Simulation summary

## HfO2 (Pca21)
MACE-MPA-0 (machine-learned potential) results
cell volume per atom: 11.2 Å³/atom
experiment: HfO2 (P21/c): volume = 11.53 Å³/atom (diffraction)

## BiTi2V (P4/mmm)
SevenNet-l3i5 (machine-learned potential) results
remark: doubtful: it relaxed to a cell whose proportions differ from the given one's by over 8%
cell volume per atom: 17.9 Å³/atom